Q: What does HSE06 give for TaNb2Au6 [R-3m] (at 8 GPa)?
A: The density of states within about 0.2 eV of the Fermi level is 0.210 states/eV per atom.

Task: estimate the r2SCAN result for NiCuAl$_2$ [No. 187].
Answer: density of states within about 0.2 eV of the Fermi level 0.367 states/eV per atom, mean Fermi velocity 6.016 10⁵ m/s, Drude plasma energy (mean over directions) 6.125 eV, Drude plasma energy (in the basal plane) 5.425 eV, Drude plasma energy (along c) 7.327 eV and resistivity times mean free path, ρλ (mean over directions) 10.31 10⁻¹⁶ Ω m²

Task: estimate the LAK result for Nb$_2$CSi [No. 25].
Answer: density of states within about 0.2 eV of the Fermi level 0.657 states/eV per atom and mean Fermi velocity 2.595 10⁵ m/s

Task: estimate the r2SCAN result for YIr$_2$Sn [No. 139].
Answer: density of states within about 0.2 eV of the Fermi level 0.220 states/eV per atom and mean Fermi velocity 9.059 10⁵ m/s

Q: What does LDA give for SrCd$_2$Sn$_2$ [No. 139]?
A: The density of states within about 0.2 eV of the Fermi level is 0.411 states/eV per atom.

Task: estimate the LDA result for D03 Cu$_3$Al.
Answer: density of states within about 0.2 eV of the Fermi level 0.252 states/eV per atom and mean Fermi velocity 12.16 10⁵ m/s

Q: What does r²SCAN+rVV10 give for V$_2$Mn$_3$Al [No. 65] (+1.6% uniaxial strain along [100], other dimensions held) (remark: doubtful)?
A: The density of states within about 0.2 eV of the Fermi level is 0.345 states/eV per atom, the spin polarisation near the Fermi level is 48.01 % and the largest spin moment on one atom is 3.193 μB.

Task: estimate the r²SCAN+rVV10 result for FeB [No. 63] (+6.75% shear strain between [100] and [001]).
Answer: density of states within about 0.2 eV of the Fermi level 0.475 states/eV per atom, mean Fermi velocity 3.852 10⁵ m/s, spin polarisation near the Fermi level -47.31 %, largest spin moment on one atom 2.013 μB, energy relative to the unstrained cell 24.67 meV/atom and shear stress 14.61 GPa
As measured, unstrained FeB (Pnma) has an ordered moment of 1.1 μB (for Fe, 4 K, magnetisation).